Computed values

1. BaSr2SnN [P4/mmm]: MACE-MPA-0 (machine-learned potential) (remark: without LO-TO splitting) top optical phonon 149 cm-1
2. ordered Si0.5Sn0.5 [#8]: HSE06 calculated band gap 0.0 eV
3. C3GeMoTi [#156]: PET-OMat-S (machine-learned potential) (remark: without LO-TO splitting) top optical phonon 767 cm-1
4. BaTiNb2O8 (barium titanium niobium oxide) [#164], +1.5% uniaxial strain along [11-20]: rev-vdW-DF2 energy relative to the unstrained cell 0.892 meV/atom, uniaxial stress, positive in tension 1.149 GPa
5. VMoSi4 (vanadium molybdenum silicide) [#12]: r2SCAN mean distance from Si to its 10 nearest neighbours 2.589 Å
6. YNiSb (yttrium nickel antimonide) [#194]: TPSS volume 21 Å³/atom; vs experiment: YNiSb (F-43m): volume 20.96 Å³/atom (diffraction)
7. FK2O2Ru [#164]: r2SCAN energy of formation -1.7 eV/atom
8. BaSi6N8O [Imm2], -3.6% biaxial strain in the (001) plane, other dimensions held: PBEsol energy relative to the unstrained cell 44.50 meV/atom, mean in-plane stress, positive in tension -17.36 GPa
9. BeCN2 [I-4m2], +4.5% biaxial strain in the (001) plane, other dimensions held: HSE06 calculated smallest direct gap 5.472 eV
10. TaZr2Te6 [P-3m1]: r2SCAN+D3(BJ) energy of formation -0.8 eV/atom
11. Ti2Te (titanium telluride) [#194]: rev-vdW-DF2 (remark: without LO-TO splitting) top optical phonon 322 cm-1
12. As3Ga3In2P2 [#44], +1% biaxial strain in the (001) plane: PBEsol energy relative to the unstrained cell 1.472 meV/atom, mean in-plane stress, positive in tension 0.984 GPa
13. ordered ScZn0.75Mg0.25 [#166]: PBEsol (remark: without LO-TO splitting) top optical phonon 287 cm-1
14. ordered Mg0.25Cd0.75Te [#160]: LDA calculated smallest direct gap 0.918 eV
15. Ba2ZnO2ClBr [I4mm]: vdW-DF-C09 energy of formation -2.6 eV/atom
16. SeTeW [#12]: rVV10 lowest optical phonon at the zone centre (negative if imaginary) 96.21 cm⁻¹